At the PET-OMAD-S (machine-learned potential) level, ScMoN₂ (R3̄m, rhombohedral) shows a lowest optical phonon at the zone centre (negative if imaginary) of 194.3 cm⁻¹.
At the PET-OMat-S (machine-learned potential) level, Rb3MnCl5 (I4/mcm) (remark: without LO-TO splitting) shows a highest zone-center phonon of 299 cm-1.
According to r2SCAN meta-GGA, GST124 (R3̄m, rhombohedral) ((0001)-plane biaxial strain: +4.5%) has a strain normal to the (0001) plane of -6.175 %.
According to GGA-PBEsol, ZrO2 (Pnma) has a lattice constant a of 6.491 Å, a lattice constant b of 4.006 Å, a lattice constant c of 9.678 Å, a density of 3.252 g/cm³, a mean distance to the nearest neighbour of 1.992 Å and a shortest distance from O to its first shell of neighbours of 1.949 Å. Experimentally, ZrO2 (phase not stated) has a density of 6.1 g/cm³ (ceramic, approximate value).
According to HSE06 hybrid DFT, CsCdInP2 (C2/m) has a calculated band gap of 1.25 eV.
According to optB88-vdW, WFe₅ (P6̄2m, hexagonal) (remark: doubtful) has a density of states within about 0.2 eV of the Fermi level of 1.190 states/eV per atom.
According to GFN1-xTB (tight binding), SC16 gallium arsenide (Pa3̄, cubic) has a volume of 22.1 Å³/atom. Experimentally, GaAs (F-43m) has a volume of 22.59 Å³/atom (diffraction).
According to MACE-MPA-0 (machine-learned potential), MoCo₂PtSi₅ (Cm, monoclinic) has a bulk modulus of 175 GPa.
At the r2SCAN-L level, RbAg₂AuS₂ (C2/c, monoclinic) (remark: doubtful: it includes the strain energy of another functional's geometry) shows an energy relative to the C2/m order with 67% unlike pairs of 0.906 meV/atom.
According to mBEEF, molybdenum sesquisulfide (P2₁/m, monoclinic) has a density of states within about 0.2 eV of the Fermi level of 0.396 states/eV per atom.
According to r2SCAN meta-GGA, C₁₆H₁₀ZnN₄O₂ (P1̄, triclinic) (at 4 GPa) has a hole mass (harmonic mean over directions) of 1.738 m_e.
According to r2SCAN meta-GGA, YScSe (P4/nmm, tetragonal) (same cell size and shape as YScTe) has a bulk modulus of 37 GPa.
According to HSE06 hybrid DFT, In₅AlP₆ (Pm, monoclinic) has a calculated smallest direct gap of 1.747 eV and a hole mass (harmonic mean over directions) of 0.221 m_e.
At the HSE06 hybrid DFT level, Ta₂Co₂AlSb (I4̄2d, tetragonal) shows a calculated band gap of 1.36 eV.
According to HSE06 hybrid DFT, Ta₄SnC₂As (P6̄m2, hexagonal) ((0001)-plane biaxial strain: +1.6%) has a density of states within about 0.2 eV of the Fermi level of 0.258 states/eV per atom, an energy relative to the unstrained cell of 6.783 meV/atom and a mean in-plane stress, positive in tension of 4.848 GPa.
At the GGA-PBEsol level, Tl3AsS3 (R3m) (+1.6% biaxial strain in the (0001) plane) shows a lowest optical phonon at the zone centre (negative if imaginary) of 19.15 cm⁻¹.